Calculated properties

CuNiCo (space group I4mm) was studied in EAM (force field), where its mean atomic volume equals 11.3 Å³ per atom.
Within MACE-MPA-0 (machine-learned potential), Nb₃Hf₃C₄ (space group P3m1) (at 7.5 GPa) is found to have a mean atomic volume of 13.8 Å³ per atom.
Within PET-MAD-S 1.6 (machine-learned potential), ZrSrN₂ (space group R3̄m) (-0.8% biaxial strain in the (0001) plane) is found to have a mean atomic volume of 14.4 Å³ per atom.
Within PBE, SnHfSrBaO₆ (space group F4̄3m) is found to have a mean atomic volume of 14.3 Å³ per atom.
Within PET-OMat-S (machine-learned potential), Zn₄S₂SeTe (space group P1) (P1 order with 58% unlike pairs) is found to have a mean atomic volume of 23.2 Å³ per atom.
Within LDA, Ir₅Re₃ (space group Pmm2) is found to have a mean atomic volume of 14.0 Å³ per atom.
Within PBEsol, TiCrCN (space group Cm) (+0.75% biaxial strain in the (001) plane) is found to have a mean atomic volume of 9.1 Å³ per atom.
NaCl-type LaAs was studied in LAK, where its mean atomic volume equals 30.9 Å³ per atom. When it is measured, the volume is 29.09 Å³/atom (diffraction).
Cr₂BaAs₂ (space group I4/mmm) was studied in PET-OMat-S (machine-learned potential) (remark: not the ground state), where its mean atomic volume equals 22.1 Å³ per atom.
Within SevenNet-0 (machine-learned potential), SrCdNF (space group R3m) (remark: doubtful: it relaxed to a cell whose proportions differ from the given one's by over 8%) is found to have a mean atomic volume of 19.4 Å³ per atom.
Within MACE-MPA-0 (machine-learned potential), Ni₅Co₆Rh (space group P3m1) (+0.8% uniaxial strain along [0001]) is found to have a mean atomic volume of 11.4 Å³ per atom.
Within PBE, simple cubic Ge is found to have a mean atomic volume of 19.9 Å³ per atom. Experiment gives Ge (Fd-3m) a volume of 22.63 Å³/atom (298 K, diffraction).
Within PBE, TiZrSi₂ (space group Pmn2₁) (+1.6% biaxial strain in the (010) plane) is found to have a mean atomic volume of 16.7 Å³ per atom.
K3TaV2O9 (space group P4/mmm) was studied in r²SCAN, where its mean atomic volume equals 11.6 Å³ per atom.
Within MACE-MPA-0 (machine-learned potential), TaSbSe₅ (space group Cmcm) is found to have a mean atomic volume of 44.5 Å³ per atom.
Within PBEsol, RuAl3 (space group P-6m2) is found to have a mean atomic volume of 15.1 Å³ per atom.
SnGeO₄ (space group Cmmm) (+1.5% biaxial strain in the (010) plane) was studied in CHGNet 0.3.0 (machine-learned potential), where its mean atomic volume equals 11.4 Å³ per atom.
Within PET-OMat-S (machine-learned potential), Al₅PAs₄ (space group R3m) is found to have a mean atomic volume of 23.0 Å³ per atom.
Within rev-vdW-DF2, In2GaSeS3 (space group P3m1) is found to have a mean atomic volume of 25.2 Å³ per atom.
Within LAK, Ga2Te5 (space group I4/m) is found to have a mean atomic volume of 35.7 Å³ per atom.
AgSe₃ (space group P4/mmm) was studied in PBE+D3(BJ), where its mean atomic volume equals 21.5 Å³ per atom.
Cs₂ClBr (space group P4/mmm) was studied in PBEsol+D3(BJ), where its mean atomic volume equals 34.0 Å³ per atom.
Al4In7GaN12 (space group P3m1) was studied in PET-OMat-S (machine-learned potential), where its mean atomic volume equals 13.8 Å³ per atom.
BiIn₂HgMg₂ (space group Pm) was studied in PBEsol, where its mean atomic volume equals 24.4 Å³ per atom.